{"compound": "Sn₂Ge₅Se₃Te₄", "space_group": "P1", "system": "neutral tin vacancy (next to 2 Se and 4 Te), relative to the pure elements, supercell of 28 atoms", "method": "LDA", "remark": "doubtful: it includes the strain energy of another functional's geometry", "defect formation energy [eV]": 1.4}
{"compound": "Al3B2As5", "space_group": "I-4m2", "system": "neutral Al vacancy (site 1 of 2), 50-atom cell", "method": "TM", "remark": "doubtful", "net spin magnetic moment per cell [Bohr magnetons]": 0.476, "largest atomic spin magnetic moment [Bohr magnetons]": 0.074}
{"compound": "rhodium(IV) oxide (RhO₂)", "space_group": "Pa3̄", "system": "(110) surface plane, 3.4 Å slab", "method": "r2SCAN", "surface energy σ [J/m2]": 1.7}
{"compound": "(100) MgHg₂Zn₂Se₅ surface", "space_group": "I4̄m2", "system": "4.2 Å slab", "method": "HISS", "calculated band-gap energy [eV]": 2.8}
{"compound": "B₆P₃AsSb₂", "space_group": "Cm", "system": "selenium substitutional on antimony (site 2 of 2), 1 of 12 replaced", "method": "HSE06", "calculated maximum gap around the Fermi energy [eV]": 0.473, "calculated energy of the lowest unoccupied state relative to the highest occupied state [eV]": 0.000}
{"compound": "(100) CdZn₂O₃ surface", "space_group": "I4̄m2", "system": "9.9 Å slab", "method": "HISS", "calculated band-gap energy [eV]": 2.7}
{"compound": "ZrSnSSe3", "space_group": "Pm", "system": "sheet, 2 layers", "method": "MS0", "average electron effective mass [m_e]": 0.64}
{"compound": "Ti₃Fe₈Pt", "space_group": "P3m1", "system": "neutral titanium vacancy (next to 12 Fe and 4 Ti), calculated in a cell of 36 atoms", "method": "PBEsol", "remark": "doubtful", "DOS near EF (about ±0.4 eV) [states/eV per atom]": 1.167, "spin polarization near the Fermi level [%]": -7.13, "net spin magnetic moment per cell [Bohr magnetons]": 26.5, "largest atomic spin magnetic moment [Bohr magnetons]": 1.505}
{"compound": "ReSTe", "space_group": "I-4m2", "system": "Ru substituting for Re, 1 in 8", "method": "PBEsol", "remark": "doubtful: the cell isn't fully relaxed", "substitution energy E_sub [eV]": 0.7}
{"compound": "(101̄0) Y₂IrGa₃ surface", "space_group": "P6₃/mmc", "system": "14.1 Å slab", "method": "HSE06", "remark": "doubtful: it includes the strain energy of another functional's geometry", "surface energy σ [J/m2]": 1.2}
{"compound": "(010) Ba₂GeO₂S₂ surface", "space_group": "P2₁/m", "system": "12.2 Å slab", "method": "N12", "valence band maximum below the vacuum level [eV]": 5.4}
{"compound": "AlB2-type hafnium diboride", "method": "PBEsol", "average volume per atom [A^3/atom]": 10, "lab value": "volume 9.90 Å³/atom (diffraction)"}
{"compound": "(010) CsBC₂F₈ surface", "space_group": "P2₁/m", "system": "11.3 Å slab", "method": "PBEsol", "conduction band minimum below the vacuum level [eV]": 1.2}
{"compound": "Sc3Ir2Cu", "space_group": "Cmmm", "system": "neutral He interstitial, 24-atom cell", "method": "r2SCAN+SOC", "DOS near EF (about ±0.4 eV) [states/eV per atom]": 0.439}
{"compound": "Sc3NiAu2", "space_group": "P-3m1", "system": "Pt substituting for Au (site 3 of 3), 25% Pt", "method": "r2SCAN", "DOS near EF (about ±0.4 eV) [states/eV per atom]": 0.667}
{"compound": "(112̄0) RbHoS₂ surface", "space_group": "R3̄m", "system": "4.0 Å slab", "method": "PBEsol", "remark": "not the ground state; doubtful", "calculated band-gap energy [eV]": 0.7}
{"compound": "SrPdMnGe₂", "space_group": "I4̄m2", "system": "neutral palladium vacancy, relative to the pure elements, supercell of 25 atoms", "method": "PBEsol", "defect formation energy [eV]": 1.9}
{"compound": "Ba₂MgBi₂", "space_group": "Ibam", "method": "HSE06", "calculated direct gap Eg,dir [eV]": 1.100}
{"compound": "(001) Ag₇Cu₂ surface", "space_group": "P1̄", "system": "12.0 Å slab", "method": "PBEsol", "calculated band-gap energy [eV]": 0.0}
{"compound": "MnAu₈Cu₂", "system": "slab model of the (110) surface, ≈8-Å-thick layer with the outermost Au substituted by Ag, indices in the ordered crystal's lattice basis", "method": "PBEsol", "magnetization M [μ_B/atom]": 0.4}
{"compound": "SiSSe", "space_group": "C2/m", "method": "r2SCAN+D3(BJ)", "calculated maximum gap around the Fermi energy [eV]": 2.524, "calculated energy of the lowest unoccupied state relative to the highest occupied state [eV]": 2.524}
{"compound": "ZnBF₅", "space_group": "C2/c", "system": "bismuth substitutional on zinc, 1 of 4 replaced", "method": "RS-DDH", "remark": "doubtful", "calculated maximum gap around the Fermi energy [eV]": 5.362}
{"compound": "Ti2As", "space_group": "P31m", "system": "Mo substituting for Ti (11-fold site), 1 in 18", "method": "r2SCAN+D3(BJ)+SOC", "DOS near EF (about ±0.4 eV) [states/eV per atom]": 0.790}
{"compound": "Ti₃AgAl₄", "space_group": "P2/m", "system": "neutral silver vacancy, calculated in a cell of 32 atoms", "method": "AM05", "DOS near EF (about ±0.4 eV) [states/eV per atom]": 0.774}